First-principles data

Within DFT (PBE), SnGeO4 (Cmmm) is found to have a calculated Eg of 0.6 eV.
Within DFT (PBEsol), Al2Nb (P6/mmm) is found to have a calculated Eg of 0.0 eV.
Within HSE06 hybrid DFT, TlAlO2 (Fd-3m) is found to have a calculated Eg of 3.5 eV.
Within r2SCAN+rVV10, PbZnSe2 (P-6m2) is found to have a calculated Eg of 0.4 eV.
Within SCAN, BaFe2HfO6 (P4/mmm) is found to have a calculated Eg of 0.0 eV.
Within DFT (PBEsol), B5N3As2 (R3m) is found to have a calculated Eg of 0.0 eV.
rutile (TiO2) (+1.2% equibiaxial strain in (001)) was studied in DFT-LDA, where its calculated Eg equals 1.9 eV. Experiment gives unstrained TiO2 (rutile, P42/mnm) a band gap of 3.05 eV.
Within HSE06@PBE, CdZn3O4 (Pm) is found to have a calculated Eg of 2.0 eV. Experimentally, CdZn3O4 (alloy, P63mc) has a band gap of 2.46 eV (film, near-band-edge luminescence).
Sn2ZnO3 (P4/nmm) (under 1 GPa) was studied in r2SCAN+D3(BJ), where its calculated Eg equals 0.0 eV.
Within mBJ, OsSbSe (P21/c) (+1.6% equibiaxial strain in (001)) is found to have a calculated Eg of 1.3 eV.
AuAg9In2 (Cmmm) was studied in LAK, where its calculated Eg equals 0.0 eV.
alpha-NaFeO2-type LiInSe2 was studied in PBE0@PBE, where its calculated Eg equals 2.2 eV. In experiments on LiInSe2 (orthorhombic, Pna21), the band gap is 2.86 eV (direct).
Within r2SCAN+rVV10, Mo4SSeTe6 (P3m1) (remark: doubtful: the gap is so narrow that the bands may be crossed or inverted) is found to have a calculated Eg of 0.1 eV.
KF (Fm-3m) (ε = +2% along [001], all other strain components zero) was studied in GW (G₀W₀@LDA), where its calculated Eg equals 10.1 eV. In experiments on unstrained KF (rock-salt, Fm-3m), the band gap is 11.0 eV (approximate).
Within HSE06@PBE, ZrO2 (P42/nmc) is found to have a calculated Eg of 6.1 eV. Measurements on it find a band gap of 5.8 eV (tetragonal).
Within DFT (PBE), HfZrTi2N4 (Pmmm) (+1.6% biaxial strain in (010), no Poisson relaxation) is found to have a calculated Eg of 0.0 eV.
Within r2SCAN meta-GGA, As2Sb2S3Se3 (R3m) (under 1 GPa) is found to have a calculated Eg of 0.4 eV.
Within GW (G₀W₀@PBE), cubic LaAlO3 is found to have a calculated Eg of 4.7 eV. In the lab, LaAlO3 (amorphous) shows a band gap of 5.6 eV.
Within r2SCAN meta-GGA, Sc2GaN3 (I4/mmm) (on the lattice of Sc2InN3) is found to have a calculated Eg of 1.0 eV.
wurtzite InN was studied in HSE06 hybrid DFT, where its calculated Eg equals 0.6 eV. Measurements on it find a band gap of 0.7 eV (photoluminescence).
Ga3AlAs4 (Amm2) (under 4 GPa) was studied in GW (G₀W₀@PBE), where its calculated Eg equals 1.6 eV. Measurements on Ga0.75Al0.25As (alloy, F-43m) find a band gap of 1.81 eV (film, 300 K, direct, reflectivity).
Sn4GeSi3 (Pmm2) (+2.4% biaxial strain in (010), no Poisson relaxation) was studied in r2SCAN meta-GGA, where its calculated Eg equals 0.0 eV.
TaNbN2 (P-6m2) (ε_[1-100] = +2.4%, uniaxial) was studied in r2SCAN meta-GGA, where its calculated Eg equals 0.0 eV.
In3Ga2AlAs6 (C2) was studied in HSEsol, where its calculated Eg equals 0.9 eV.
Within HSE06@PBE, InBN2 (P3m1) is found to have a calculated Eg of 1.9 eV.
Within HSE06@PBE, Zn2SnGeO6 (R3) (ε_[0001] = +2%, uniaxial) is found to have a calculated Eg of 3.8 eV.
Within LAK, TiMo4Cr3N8 (P3m1) is found to have a calculated Eg of 0.0 eV.
Within SCAN, NbGaP (P-62m) is found to have a calculated Eg of 0.0 eV.
Within PBEsol+D3(BJ), matlockite-type BaFI (P4/nmm) (ε_[100] = -0.8%, uniaxial) is found to have a calculated Eg of 3.7 eV.
Ag3Cu3Sn2 (Amm2) (-1.6% equibiaxial strain in (001)) was studied in DFT (PBEsol), where its calculated Eg equals 0.0 eV.
Zn6SeSTe4 (P3) was studied in HSE06@PBE, where its calculated Eg equals 1.6 eV.
SnSi3O8 (C2) was studied in mBJ, where its calculated Eg equals 5.7 eV.